Computed values

Compound; Symmetry; System; Method; Remark; Result; experiment
VSe (vanadium(II) selenide); Cmcm; +3% uniaxial strain along [010]; DFT-LDA; -; net moment 0.00 μB per atom; -
Zr₃Si₅C₈; P3m1; -; r2SCAN meta-GGA; -; volume 12.6 Å³ per atom; -
In₂Al₄Sb₃As₃; P3m1; -; PET-OMat-S (machine-learned potential); -; volume 28.7 Å³ per atom; -
Cu₂GeS₃ (copper germanium sulphide); Cm; Cm order; r2SCAN meta-GGA; -; "reflectance at 589 nm 26.54 %; refractive index at 589 nm 2.868; extinction coefficient at 589 nm 0.809; refractive index at 193 nm 2.315; extinction coefficient at 193 nm 1.601"; -
Ag8Ga; I4/mmm; -; GGA-PBEsol; -; volume 16.5 Å³ per atom; -
B₂AsN; R3m; -; r2SCAN+SOC; -; density of states within about 0.2 eV of the Fermi level 0.036 states/eV per atom; -
Sc₃Au₂Ga₄; C2/m; -; SevenNet-0 (machine-learned potential); -; "shear modulus (Hill average) 21.37 GPa; Young's modulus (Hill average) 59.32 GPa; Poisson's ratio (Hill average) 0.388; longitudinal speed of sound in a polycrystal 3.795 km/s; transverse speed of sound in a polycrystal 1.624 km/s; elastic Debye temperature 207.0 K"; -
MgZrRuRh; P4̄2m; -; AM05; -; density of states within about 0.4 eV of the Fermi level 0.541 states/eV per atom; -
Zr₃Ir₂Cu; Cmmm; -4.5% uniaxial strain along [001]; WC; -; calculated band gap 0.00 eV; -
AlAuB4; P6/mmm; at 3 GPa; HSE12s; -; calculated band gap 0.00 eV; -
HfZrFe₄; P3̄m1; -; DFT-LDA; -; net moment 0.96 μB per atom; -
FeS (iron monosulfide); P6̄m2; -; r2SCAN meta-GGA; "not the ground state; doubtful"; volume 15.2 Å³ per atom; FeS (P-62c): volume = 15.10 Å³/atom (diffraction)